Calculated properties

Task: estimate the r2SCAN+D3(BJ) result for WMo4S4Se6 (Cm).
Answer: V/N 19.5 Å3/atom

Task: estimate the DFT-PBEsol result for hexagonal Mg1 Sr5 (P-62m).
Answer: V/N 46.1 Å3/atom

Q: What does PET-OMat-S (machine-learned potential) give for tetragonal ordered Mg0.5Zn0.5Pd (P4/mmm)?
A: The V/N is 15.2 Å3/atom.

When WO2 (P21/c) is measured, the volume is 11.09 Å³/atom (diffraction).
Task: estimate the PET-OMAD-S (machine-learned potential) result for rutile-type tungsten dioxide.
Answer: V/N 11.0 Å3/atom

Q: What does DFT-PBEsol give for triclinic La3 Lu1 O24 W6 (P1)?
A: The V/N is 14.5 Å3/atom.

Q: What does PET-OMAD-S (machine-learned potential) give for hexagonal Ag7 Pd1 Pt1 (P-6)?
A: The V/N is 16.3 Å3/atom.

Task: estimate the HSE06+D3 result for monoclinic Bi2 I2 S1 Se1 (Pm).
Answer: V/N 36.2 Å3/atom

Q: What does DFT (r2SCAN) give for monoclinic As1 Sb5 Y6 (C2/m)?
A: The V/N is 29.1 Å3/atom.